| compound | symmetry | case | functional | theoretical smallest direct gap [eV] | expt. |
|---|---|---|---|---|---|
| SnZrSe4 | I-4, #82 | - | HSE06@PBE | 2.083 | - |
| ordered AlTe0.25Se0.5S0.25 | - | two-dimensional (2D) nanosheet | HSE06@PBE | 2.347 | - |
| rutile GeO2 | - | - | LDA (VWN) | 1.104 | band gap 4.68 eV (rutile, 10 K, optical absorption) |
| AlB3As4 | Pmm2 | - | HSE06@PBE | 1.503 | - |
| hexagonal CdSe | - | uniaxial strain ∥ [0001]: +3% | DFT-PBEsol | 0.423 | unstrained CdSe (hexagonal, P63mc): band gap 1.7 eV |
| Sr2AlNbO6 | P4/mmm, #123 | +1.6% equibiaxial strain in (001) | PBE0@PBE | 3.739 | - |
| BaGaSnH | P3m1, #156 | lattice parameters set to SrGaSnH values | DFT (LDA) | 0.673 | - |
| YAlO3 | Imma, #74 | uniaxial strain ∥ [001]: +1.5% | GW (G0W0 from PBE) | 6.230 | - |
| GaAlO3 | R-3, #148 | uniaxially strained by +2.4% along [0001], zero transverse strain | HSE06@PBE | 5.282 | GaAlO3 (alloy, R-3c): band gap 6.45 eV (film, XPS energy-loss onset) |
| zinc-blende LiF | - | - | B3LYP | 10.43 | LiF (rock salt, Fm-3m): band gap 13.7 eV (mostly low-temperature values) |
| BiSbSe3 | - | sheet, -2% uniaxial strain along a shortest lattice vector | DFT (LDA) | 1.131 | - |
| scheelite-type CaMoO4 | I41/a | -1.5% biaxial strain in the (001) plane, other dimensions held | HSE06@PBE | 5.260 | unstrained CaMoO4 (I41/a): band gap 3.87 eV (powder, optical band gap) |